Calculated properties

When InGa5N3As3 (space group P3m1) is calculated with revPBE0 (remark: doubtful), the calculated width of the largest electronic gap close to EF is 0.485 eV and the calculated E_gap (HOMO-LUMO) is 0.485 eV.
We ran GW (G0W0 from PBEsol) on a neutral Se monovacancy in a sheet of ordered W0.5Mo0.5S1.5Se0.5 (cell size N_atoms = 36) and found that its calculated width of the largest electronic gap close to EF is 1.991 eV and its calculated E_gap (HOMO-LUMO) is 1.991 eV.
When a Pb substitutional on In (next to 1 In and 3 S) in ordered In0.75Ga0.25Se0.25S0.75 (space group Pm) (1/12 substitution) is calculated with r²SCAN+rVV10, the calculated width of the largest electronic gap close to EF is 0.688 eV and the calculated E_gap (HOMO-LUMO) is 0.087 eV.
When ordered Cd0.4Zn0.6S0.2Se0.8 (space group C2) is calculated with r²SCAN50, the calculated width of the largest electronic gap close to EF is 4.625 eV and the calculated E_gap (HOMO-LUMO) is 4.625 eV.
We ran HSE on Co3C2Se2O10 (space group C2/m) and found that its calculated width of the largest electronic gap close to EF is 3.829 eV, its calculated E_gap (HOMO-LUMO) is 3.829 eV and its largest atomic spin magnetic moment is 2.721 μB.
We ran r²SCAN on an Ag substitutional on Pt (6-fold site) in Pt2RbS3 (space group R-3m) (1/8 substitution) and found that its calculated width of the largest electronic gap close to EF is 0.308 eV.
We ran HSE on a S substitutional on O (site 2 of 2) in fergusonite NbLaO4 (space group C2/c) (1/16 substitution) and found that its calculated width of the largest electronic gap close to EF is 4.002 eV and its calculated E_gap (HOMO-LUMO) is 4.002 eV. In experiments on undoped NbLaO4 (monoclinic fergusonite, C2/c), the band gap is 4.35 eV (powder, UV-vis diffuse reflectance).
When a S substitutional on O in In2SrO4 (space group Fd-3m) (1/16 substitution) is calculated with DD-r²SCANH, the calculated width of the largest electronic gap close to EF is 3.833 eV and the calculated E_gap (HOMO-LUMO) is 3.833 eV. Experiment gives undoped In2SrO4 (tunnel structure, Pnma) a band gap of 3.6 eV.
When a Bi substitutional on Ti in ordered inverse spinel TiMg2O4 (1/4 substitution) is calculated with HSE, the calculated width of the largest electronic gap close to EF is 2.403 eV and the calculated E_gap (HOMO-LUMO) is 0.000 eV.
We ran N12-SX on a Pd substitutional on Ni (site 1 of 2) in Ni4SrO8 (space group R-3m) (1/8 substitution) and found that its calculated width of the largest electronic gap close to EF is 1.729 eV, its calculated E_gap (HOMO-LUMO) is 1.729 eV, its total magnetic moment per cell is 4 μB and its largest atomic spin magnetic moment is 0.802 μB.
When Pb substituting for Ta in M'-YTaO4 (space group P2/c) (1 in 4) is calculated with HSE, the calculated width of the largest electronic gap close to EF is 3.553 eV, the calculated E_gap (HOMO-LUMO) is 0.340 eV, the total magnetic moment per cell is 1 μB and the largest atomic spin magnetic moment is 0.344 μB. In experiments on undoped YTaO4 (P2/c), the band gap is 5.1 eV (powder, absorption edge and luminescence excitation).
We ran DD-RSH-CAM on NbBiBa2O6 (space group R3) and found that its calculated width of the largest electronic gap close to EF is 4.944 eV and its calculated E_gap (HOMO-LUMO) is 4.944 eV. In experiments on NbBiBa2O6 (double perovskite, R-3), the band gap is 2.8 eV (film, 300 K, UV-vis-NIR absorption).
When a neutral S monovacancy (site 2 of 6) in ordered W0.25Mo0.75S1.5Te0.5 (space group Pm) (cell size N_atoms = 24) is calculated with DSH, the calculated width of the largest electronic gap close to EF is 0.591 eV and the calculated E_gap (HOMO-LUMO) is 0.591 eV.
We ran HSE on a neutral O monovacancy (site 3 of 4) in NpBaP2O8 (space group C2/c) (cell size N_atoms = 48) and found that its calculated width of the largest electronic gap close to EF is 2.833 eV, its calculated E_gap (HOMO-LUMO) is 2.833 eV, its total magnetic moment per cell is 12 μB and its largest atomic spin magnetic moment is 3.039 μB.
We ran evGW0@r²SCAN on TeO3 (space group R-3c) and found that its calculated width of the largest electronic gap close to EF is 3.672 eV and its calculated E_gap (HOMO-LUMO) is 3.672 eV. In experiments on it, the band gap is 3.25 eV (VF3-type rhombohedral (phase I, beta-TeO3), powder).
When GeFCl (space group P1) is calculated with r²SCANh, the calculated width of the largest electronic gap close to EF is 5.052 eV and the calculated E_gap (HOMO-LUMO) is 5.052 eV.
When ordered Cs0.5Rb0.5CdSb (space group P-3m1) is calculated with DD-r²SCANH, the calculated width of the largest electronic gap close to EF is 0.746 eV and the calculated E_gap (HOMO-LUMO) is 0.746 eV.
When ordered Ga0.75Al0.25P0.875Sb0.125 (space group P1) is calculated with HSE, the calculated width of the largest electronic gap close to EF is 1.489 eV and the calculated E_gap (HOMO-LUMO) is 1.489 eV.
When a Hg substitutional on Li in LuLiC2O6 (space group R-3) (1/4 substitution) is calculated with HSE (remark: doubtful), the calculated width of the largest electronic gap close to EF is 2.717 eV.
We ran HSE on a neutral O monovacancy (6-fold site) in WCuBa2O6 (space group I4/mmm) (cell size N_atoms = 30) (remark: doubtful) and found that its calculated width of the largest electronic gap close to EF is 1.398 eV.
We ran GW (G0W0 from r²SCAN) on Ca substituting for Ba in Ba2SrHf2O7 (space group I4/mmm) (1 in 4) and found that its calculated width of the largest electronic gap close to EF is 5.500 eV and its calculated E_gap (HOMO-LUMO) is 5.500 eV.
When neutral Cu in an interstitial position in Hg4Ag5P8Cl5 (space group C2/m) (cell size N_atoms = 44) is calculated with DFT-LDA, the calculated width of the largest electronic gap close to EF is 0.774 eV and the calculated E_gap (HOMO-LUMO) is 0.000 eV.
When InSc2YN4 (space group P2/m) is calculated with r²SCAN, the calculated width of the largest electronic gap close to EF is 1.209 eV and the calculated E_gap (HOMO-LUMO) is 1.209 eV.
We ran HSE on a neutral O vacancy in BaOsCoO6 (space group P312) (27-atom cell) (remark: doubtful) and found that its calculated width of the largest electronic gap close to EF is 1.293 eV, its calculated E_gap (HOMO-LUMO) is 1.293 eV, its total magnetic moment per cell is 1 μB and its largest atomic spin magnetic moment is 1.014 μB.